Simulation summary

monoclinic IrO₈Ru₂Ti (space group P2/m) by SevenNet-0 (machine-learned potential) -> average volume per atom 11 Å³ per atom
BaPbSn2S4 (space group C2/m) by r2SCAN -> theoretical energy gap 1.0 eV
AlB2-type VB2 (space group P6/mmm) by r2SCAN -> average volume per atom 8 Å³ per atom; vs lab value: volume 7.93 Å³/atom (295 K, diffraction)
orthorhombic BaTiO₃ (barium metatitanate) (space group C222₁), biaxial ε∥ = +0.8%, (001) plane by PET-OMAD-S+D3(BJ) (machine-learned potential) -> ΔE vs. the undeformed cell 1.479 meV atom⁻¹, mean in-plane normal stress in the tension-positive convention 2.268 GPa
BrClO₂Sb₂, 2D form, uniaxial ΔL/L0 = +2.4% along the in-plane direction orthogonal to a shortest lattice vector by PBEsol -> valence band maximum below the vacuum level 6.7 eV
monoclinic Ge₂N₄Si (space group Cc) by PBEsol -> theoretical energy gap 2.6 eV
orthorhombic GeHfO₈Si₂ (space group Pmmm) by PBE -> harmonic mean of the directional hole effective masses 1.730 mₑ
tetragonal BaHf₂O₆Pb (space group P4/mmm) by PBEsol -> ρ_calc 9.343 g/cm³, average distance from each atom to its closest neighbor 2.236 Å, lattice constant a 4.139 Å, c-axis lattice parameter 8.273 Å, average Hf-site bond length (6 nearest neighbors) 2.069 Å
tetragonal ZrSiTe (zirconium silicon telluride) (space group P4/nmm), biaxial ε∥ = +0.5%, (100) plane by r2SCAN+rVV10 -> lowest ω_opt(Γ) (< 0 if imaginary) 71.08 cm^-1
rhombohedral Al₂CoCu (space group R3m), biaxial ε∥ = +3%, (101̄0) plane by MACE-MPA-0 (machine-learned potential) -> ΔE vs. the undeformed cell 12.05 meV atom⁻¹, mean in-plane normal stress in the tension-positive convention 4.518 GPa
As₂Se₃ (diarsenic triselenide), 2D form, -1.6% uniaxial strain along the shortest lattice vector by PBEsol -> lowest ω_opt(Γ) (< 0 if imaginary) 22.53 cm^-1
Mo2N (space group R-3m), -0.75% biaxial strain in the (0001) plane by PBE -> (0001) out-of-plane strain 0.640 %